{"formula": "Hf₂N₂S", "sg": "P6₃/mmc, No. 194", "case": "(11-20) face, 3.6 Å thick film", "xc": "revPBE", "ionization potential (IP) [eV]": 5.2}
{"formula": "monoclinic InSe", "sg": "C2/m, No. 12", "case": "2D sheet, 2 layers thick", "xc": "HSE06@PBE", "calculated Eg [eV]": 2.1, "observed": "InSe (R3m): band gap = 1.47 eV (nanostructure, 5 layers, 300 K, Photoluminescence)"}
{"formula": "In2GaAlP2As2", "sg": "Pm", "xc": "rev-vdW-DF2", "excess enthalpy over a mechanical mixture of Pm Ga₃AlP₂As₂ and Pm In₃AlP₂As₂ [meV per atom]": 5.812}
{"formula": "BaCdPF", "sg": "P4/nmm, No. 129", "xc": "SevenNet-l3i5 (machine-learned potential)", "V/N [Å³/atom]": 23}
{"formula": "RhAl₃", "sg": "Pm-3m, No. 221", "case": "neutral vacancy on the rhodium sublattice (V_{Rh}), in the rhodium-rich limit, using a cell of 32 atoms", "xc": "GGA-PBE", "remark": "doubtful: it includes the strain energy of another functional's geometry", "E_f [eV]": 2.3}
{"formula": "NbSi₅C₆", "sg": "P3m1, No. 156", "xc": "GFN1-xTB (tight binding)", "density of states N(E) averaged over approximately EF ± 0.4 eV [states/eV per atom]": 0.296}
{"formula": "tetragonal CsO₂", "sg": "I4/mmm, No. 139", "case": "(001) face, 17.9 Å thick film", "xc": "GGA-PBEsol", "WF [eV]": 4.2}
{"formula": "PbCd₂SeTe₂", "sg": "Cm, No. 8", "xc": "r2SCAN meta-GGA", "length of lattice vector a [Å]": 16.50, "unit-cell edge length b [Å]": 4.559, "unit-cell parameter c [Å]": 11.21, "calculated density [g cm⁻³]": 6.334, "average nearest-neighbour interatomic distance [Å]": 2.773, "β (conventional cell) [°]": 107.6}
{"formula": "CdZn2Te3", "sg": "P3m1", "case": "neutral Cd vacancy, 24-atom cell", "xc": "AM05", "remark": "doubtful: the moment doesn't fit the electron count, so bands are partly filled on this k-mesh", "M_tot per cell [Bohr magnetons]": 0.772, "largest local spin magnetic moment μ_spin [Bohr magnetons]": 0.147}
{"formula": "2H-SnS₂", "case": "2D sheet, 3 layers thick", "xc": "PBE+D3(BJ)", "ionization potential (IP) [eV]": 6.7, "observed": "SnS2 (P-3m1): ionisation energy = 6.44 eV (single crystal, 300 K, slight surface contamination, possible band bending, XPS)"}
{"formula": "Hf₄CN", "sg": "Cmmm, No. 65", "xc": "GGA-PBEsol", "lowest zone-centre optic mode frequency (negative when imaginary) [cm-1]": 44.85}
{"formula": "Mg2SnSiO6", "sg": "R3", "case": "Ga substituting for Sn, 1 in 4", "xc": "PBE+rVV10L", "M_tot per cell [Bohr magnetons]": 0.998, "largest local spin magnetic moment μ_spin [Bohr magnetons]": 0.095}
{"formula": "GeSb₂SeTe₃", "case": "neutral tellurium-on-selenium antisite (Te_{Se}) in a sheet, 28-atom supercell, referenced to the pure elements", "xc": "PET-MAD-S 1.6 (machine-learned potential)", "E_f [eV]": 0.1}
{"formula": "ThRu₂B₂", "sg": "Fddd, No. 70", "case": "(001) face, 5.0 Å thick film", "xc": "r2SCAN meta-GGA", "surface energy [J/m2]": 2.2}
{"formula": "BaPbZr2O6", "sg": "Pmm2", "xc": "revPBE", "bulk modulus B [GPa]": 120}
{"formula": "ordered In₀.₂₅Ga₀.₇₅Se", "sg": "P3m1, No. 156", "case": "tin substituting for indium (Sn_{In}) (site 2 of 2), site fraction 1/6", "xc": "PBE+D3(BJ)", "remark": "doubtful", "M_tot per cell [Bohr magnetons]": 0.250, "largest local spin magnetic moment μ_spin [Bohr magnetons]": 0.041}